Simulation summary

Within the RPA on the volume (on r2SCAN's orbitals), Th3B2C3 (P2/m, No. 10) is found to have a volume by the RPA of 15.96 Å³ per atom.

Within DFT (r2SCAN), GdCr2Ge2C (P4/mmm, No. 123) is found to have a shear modulus of 85.8 GPa and a Young's modulus of 213 GPa.

V12Al3C8 (P63/mcm, No. 193) was studied in DFT (r2SCAN), where its bulk modulus equals 212 GPa.

Within diffusion Monte Carlo on cohesion (with LDA's fixed nodes), MgBe2N2 (P-3m1, No. 164) is found to have a cohesive energy by diffusion Monte Carlo of 4.792 eV per atom.

Sb2TeSe2 (R3m, No. 160) was studied in G₀W₀@r2SCAN (with r2SCAN's spin-orbit coupling added), where its theoretical least direct gap by G0W0 with spin-orbit coupling equals 0.28 eV and its theoretical excess of the least direct gap over the band gap by G0W0 with spin-orbit coupling equals 0.00 eV.

LiNbO3-type FeGaO3 (R3c) was studied in DFT (r2SCAN), where its formation energy equals -1.85 eV per atom.

Within DFT (r2SCAN), the (10-17) surface of La5Sb4S (R-3m) is found to have a surface energy of 0.65 J/m².

Within PBEsol+DMFT at 600 K with a fixed double counting, Mn3InC (Pm-3m, No. 221) is found to have a magnetic ions' share of the states at the poorer edge of the gap by DMFT, taken as 0 if there is no gap or a wide band sets it of 0.00 % and a mean lasting moment of the Mn atoms by DMFT of 2.89 μB.

YZnAsO (P4/nmm, No. 129) was studied in hybrid DFT (HSE06), where its theoretical band gap equals 1.81 eV. Measurements on it find a band gap of 1.9 eV (optical).

Within DFT (r2SCAN), FeAlGe (Fddd, No. 70) is found to have a largest atomic moment of 1.82 μB, a magnetisation of 0.48 T, a size of the spin polarisation at Fermi level of 5 % and a lead of parallel spins over the best other order of 22 meV per magnetic atom.

Within the RPA on formation and cohesion (on r2SCAN's orbitals), chalcopyrite MgSiP2 (I-42d) is found to have a cohesive energy by the RPA of 3.67 eV per atom and a formation energy by the RPA of -0.55 eV per atom.

Within DFT (r2SCAN), Bi6TaO12 (R-3, No. 148) is found to have a shear modulus of 31 GPa and a Young's modulus of 81 GPa.